Simulation summary

Compound	Symmetry	Case	Theory	Remark	Atomic volume [Å3/atom]	measured
Nb2Se7TeW2	P3m1	-	PBE+D3(BJ)	-	21.0	-
Cr	Im-3m	-	DFT-r2SCAN	-	11.2	volume = 11.99 Å³/atom (diffraction)
MnP-type palladium monosilicide	-	biaxially strained by +1.5% in the (001) plane	DFT-PBE	-	15.3	unstrained PdSi (Pnma): volume = 14.65 Å³/atom (diffraction)
O8SnTi2Zr	I-4	under uniaxial strain of -1.2% in the [001] direction	PET-OMAD-S+D3(BJ) (machine-learned potential)	-	10.3	-
KLiTe	P4/nmm	biaxially strained by +1.5% in the (001) plane	rev-vdW-DF2	-	29.9	unstrained KLiTe (P4/nmm): volume = 30.12 Å³/atom (diffraction)
As2Na2Sn	Ibam	-	DFT-r2SCAN	-	28.1	-
Ag3CuCo2Sn2	Amm2	-3% uniaxial strain along [100]	CHGNet 0.3.0 (machine-learned potential)	-	16.5	-
alpha-MnTe	P63/mmc	-	MACE-MPA-0 (machine-learned potential)	-	23.9	volume = 25.70 Å³/atom (300 K, diffraction)
rock-salt nickel oxide	-	P = 20 GPa	DFT-r2SCAN	doubtful	8.1	NiO (Fm-3m) at ambient pressure: volume = 9.11 Å³/atom (diffraction)
Pd (palladium)	-	-	DFT-PBE	-	15.3	volume = 14.75 Å³/atom (diffraction)
CuPt-ordered GaP0.5As0.5	R3m	-	DFT-PBEsol	-	21.3	-
Sr2ZrTiO6	I4/m	-	DFT-r2SCAN	-	12.9	-